DFT results

* InAsO3 in Pnma: HSE06 theoretical band gap 3.4 eV
* AlAg2BS4 in I-4: an optimally tuned hybrid with spin-orbit coupling theoretical band gap 3.7 eV
* Ag4Hg3Sn2Se9 in P1: DD-r2SCANH with spin-orbit coupling theoretical band gap 1.0 eV
* ordered BaHf0.5Ti0.5O3 in Fm-3m: HSE06 theoretical band gap 4.0 eV [observed: BaHf0.5Ti0.5O3 (alloy, amorphous): optical gap = 4.6 eV (film, spectroscopic ellipsometry)]
* NaScSnO4 in Pmc21: DD-r2SCANH with spin-orbit coupling theoretical band gap 5.8 eV
* Sc2Ba3F12 in P4/mbm: r²SCAN theoretical band gap 6.8 eV
* Ag3RbTe2 in C2/m: r2SCAN+rVV10 theoretical band gap 0.6 eV
* Cs6SeCl4 in R-3c: r2SCAN+rVV10 theoretical band gap 2.3 eV
* NbInO4 in P2/c: evGW0 theoretical band gap 5.3 eV
* MgZrS3O12 in R-3: r2SCAN+rVV10 theoretical band gap 4.9 eV
* GeIrSe in P21: G0W0 with spin-orbit coupling theoretical band gap 1.2 eV
* Pt2RbS3 in R-3m: evGW0 theoretical band gap 2.4 eV
* GaMg2AgS4 in I-42m: DD-r2SCANH with spin-orbit coupling theoretical band gap 4.0 eV
* ordered In0.5GaAl0.5O3 in C2/c: HSE06 theoretical band gap 3.9 eV
* LaOS in Cmce: G0W0 with spin-orbit coupling theoretical band gap 3.0 eV [observed: optical gap = 2.56 eV (the onset of absorption within the sulphur pairs, at an unstated temperature, by diffuse reflectance, on a powder)]
* Cu15Mg8Ge8NbTe32 in I-4: HSE06 theoretical band gap 0.0 eV
* ordered Zr0.25Ti0.75N in Pm-3m: r2SCAN+rVV10 theoretical band gap 0.0 eV
* Ho2Hf2O7 in Fd-3m: r²SCAN (remark: 4f levels left out) theoretical band gap 3.5 eV
* ScTlS2 in P63/mmc: r2SCANh theoretical band gap 1.6 eV [observed: band gap = 1.51 eV (optical)]
* Ta2NiO6 in P-1: r2SCAN+U theoretical band gap 3.5 eV
* Ti2Ge in P-62m: PBEsol theoretical band gap 0.0 eV
* ilmenite-type TiMgO3: r²SCAN theoretical band gap 4.1 eV [observed: band gap = 3.7 eV (geikielite)]
* TiSrN2 in P4/nmm: DD-r2SCANH with spin-orbit coupling theoretical band gap 2.1 eV [observed: band gap = 1.63 eV (polycrystal, optical absorption edge)]
* Ge8VAs7Te20 in Cm: HSE06 theoretical band gap 0.0 eV
* CuPt-type In0.5Ga0.5P: HSE06 theoretical band gap 1.5 eV [observed: band gap = 1.8 eV (spontaneously ordered sample, approximate value)]
* Al2Ca3O6 in R-3m: r2SCAN+rVV10 theoretical band gap 3.7 eV
* MgHgSe2 in I-42d: HSE06 theoretical band gap 1.7 eV
* Tl2Hg6Te in C2/c: r2SCAN+rVV10 theoretical band gap 0.0 eV
* Bi4Au3La3 in I-43d: HSE06 theoretical band gap 0.7 eV
* Ga4GeSb2Te in I-42m: HSE06 theoretical band gap 0.8 eV
* CdCa3Se4 in P-43m: HSE06 theoretical band gap 3.1 eV
* Ca4Al6O12S in I-43m: HSE06 theoretical band gap 5.0 eV